Computed values

With SevenNet-0 (machine-learned potential), we obtain for Rh2O3(II)-type Fe2O3 (-0.75% isotropic strain within the (100) plane) an average volume per atom of 10.2 Å³ per atom. As measured, unstrained Fe2O3 (R-3c) has a volume of 10.04 Å³/atom (diffraction). With LAK, we obtain for LuGa2Al4P7 (space group Imm2, no. 44) (external pressure of 0.5 GPa) a calculated energy gap of 1.54 eV. Calculations on ordered AlP0.2As0.8 (space group R-3m, no. 166) (uniaxial strain ∥ [0001]: +1.2%) with MVS yield a density of states within about 0.2 eV of the Fermi energy of 0.250 states/eV per atom. With PBEsol, we obtain for RuIrNi4Si6 (space group Pmm2, no. 25) a formation enthalpy of -0.57 eV per atom. With PBEsol+SOC, we obtain for AuCu3-type UAl3 a net magnetization of 0.00 μB per atom. Calculations on ordered Hg0.375Zn0.625S0.75Te0.25 (space group P3m1, no. 156) with mBEEF yield a calculated Eg^dir of 0.210 eV. Calculations on TiS3 (space group P21/m) (+3% shear strain between [010] and [001]) with r2SCAN50 yield a calculated Eg^dir of 3.553 eV. Experiment gives unstrained TiS3 (P21/m) a band gap of 1.0 eV. With r2SCAN, we obtain for InSnBi (space group Pnma, no. 62) (+1.5% isotropic strain within the (010) plane) a cell length a of 9.813 Å, a unit-cell parameter b of 3.239 Å, a lattice parameter c of 11.32 Å, a ρ of 8.168 g/cm³, a ⟨dNN⟩ of 3.195 Å and a shortest Bi–X distance (X in the first shell) of 3.173 Å. With r2SCAN, we obtain for MnIr3Ga4 (space group Im-3m) (remark: not the ground state) an average volume per atom of 13.9 Å³ per atom. Calculations on Ba2OsP2 (space group I4/mmm, no. 139) with rSCAN yield a net magnetization of 0.08 μB per atom. Calculations on FeCo2Ga4 (space group I4/mmm, no. 139) with PBEsol yield an average volume per atom of 12.8 Å³ per atom. With LDA, we obtain for hcp Mg (+2% isotropic strain within the (0001) plane) (remark: doubtful) a density of states within about 0.2 eV of the Fermi energy of 0.386 states/eV per atom. With PET-OMAD-S (machine-learned potential), we obtain for InAl2As2Sb (space group Cm, no. 8) an average volume per atom of 26.5 Å³ per atom. Calculations on Li2RaGeSe4 (space group I-42m) (-1.6% uniaxial strain along [100]) with SOGGA yield a hole effective mass (harmonic mean over directions) of 0.735 m0, a strain energy per atom of 0.937 meV per atom and a uniaxial stress (tension positive) of -0.709 GPa. Calculations on Ru2NiSn3 (space group Cmmm, no. 65) (at the lattice parameters of Fe2NiSn3) with r2SCAN yield an incompressibility of 175 GPa. Calculations on CaTiH4 (space group R-3m, no. 166) with HISS yield an average volume per atom of 9.2 Å³ per atom. With HSE06+D3, we obtain for CAuClSe (space group Cmcm, no. 63) (-0.5% isotropic strain within the (010) plane) a calculated Eg^dir of 3.063 eV and a hole effective mass (harmonic mean over directions) of 1.150 m0. Calculations on Fe2WCSn (space group P4/mmm, no. 123) (at the lattice parameters of Fe2CrCSn) with r2SCAN+SOC yield a net magnetization of 0.77 μB per atom. Calculations on CoCu3 (space group Pm-3m, no. 221) with PBEsol+DMFT yield a largest local d moment surviving at long times in the paramagnet of 1.486 Bohr magnetons, a max. d-shell μ_inst of 1.768 Bohr magnetons and a mass enhancement m*/m of 5.256. With r2SCAN, we obtain for Ir2AgCu4 (space group R3m, no. 160) a density of states within about 0.2 eV of the Fermi energy of 0.605 states/eV per atom. With vdW-DF-C09, we obtain for Ag2MnF6 (space group C2/m) (remark: doubtful) a conduction-band effective mass of 1.69 m0. With HSE06, we obtain for YPd5Se (space group P4/mmm, no. 123) (uniaxial [001] strain of +3%, laterally clamped) a density of states within about 0.2 eV of the Fermi energy of 0.361 states/eV per atom. With PBEsol, we obtain for ilmenite-type ZnSnO3 (space group R-3) a calculated Eg^dir of 1.464 eV. When it is measured, the optical gap is 3.7 eV (at an unstated temperature, by optical absorption). Calculations on Zr2N2Te (space group Immm, no. 71) with LDA yield a calculated Eg^dir of 0.400 eV.